compound	symmetry	case	functional	remark	result	measured
Cs$_2$CoCl$_5$F	I4mm	-	r²SCAN	-	largest local spin magnetic moment μ$_{spin}$ 0.867 μ_B	-
ZrFe$_2$Ga	Fm$\bar{3}$m	using the TiFe$_2$Ga cell parameters	HSE	doubtful: a control may not isolate what it is meant to, or may not be quite as described	largest local spin magnetic moment μ$_{spin}$ 0.534 μ_B	-
FrRuF$_6$	R$\bar{3}$	-	LDA	-	largest local spin magnetic moment μ$_{spin}$ 2.026 μ_B	-
Ce$_2$PdZnO$_6$	R$\bar{3}$	-	LDA (VWN)	-	largest local spin magnetic moment μ$_{spin}$ 0.656 μ_B	-
1T-MnO2	P-3m1	-	BEEF-vdW	-	largest local spin magnetic moment μ$_{spin}$ 2.895 μ_B	MnO2 (rutile, P42/mnm): ordered moment = 2.34 μB (for Mn, neutron scattering)
KOsF$_6$ (potassium hexafluoroosmate(V))	R$\bar{3}$	-	MS0	-	largest local spin magnetic moment μ$_{spin}$ 2.261 μ_B	-
LiFeF$_6$	R$\bar{3}$	-	PBEsol+SOC	-	largest local spin magnetic moment μ$_{spin}$ 2.256 μ_B; highest atom-resolved orbital moment m$_L$ in absolute value 0.008 μ_B	-
C2CuN2S2	P21/c	-	PBEsol+D3(BJ)+U	-	largest local spin magnetic moment μ$_{spin}$ 0.468 μ_B	C2CuN2S2 (triclinic chain structure, P-1): ordered moment = 0.3 μB (for Cu, 1.4 K, powder neutron diffraction)
VTaO$_4$	F222	-	HISS	not the ground state	largest local spin magnetic moment μ$_{spin}$ 1.642 μ_B	-
Na2MoF5	P4/mmm	-	r²SCAN+SOC	not the ground state	largest local spin magnetic moment μ$_{spin}$ 2.543 μ_B; highest atom-resolved orbital moment m$_L$ in absolute value 0.055 μ_B	-
CoCu4Sn	F-43m	-	r²SCAN	not the ground state; doubtful	largest local spin magnetic moment μ$_{spin}$ 1.931 μ_B	-
V$_2$Se$_5$	C2/c	-	r²SCAN	-	largest local spin magnetic moment μ$_{spin}$ 1.962 μ_B	-
CoGa$_2$Se$_4$	I$\bar{4}$2m	-	r²SCAN+rVV10	-	largest local spin magnetic moment μ$_{spin}$ 2.373 μ_B	-
EuAgSeF	P4/nmm	uniaxial strain ε = +3% along [110]	HSE	-	largest local spin magnetic moment μ$_{spin}$ 6.878 μ_B; strain energy 3.348 meV per atom; σ$_{uniaxial}$ (tensile > 0) 1.714 GPa	-
SrMnSn	P4/nmm	on the lattice of BaMnSn	HISS	-	largest local spin magnetic moment μ$_{spin}$ 4.681 μ_B	-
ZrVBr$_6$	P$\bar{3}$1m	at 3 GPa	vdW-DF2	-	largest local spin magnetic moment μ$_{spin}$ 2.376 μ_B	-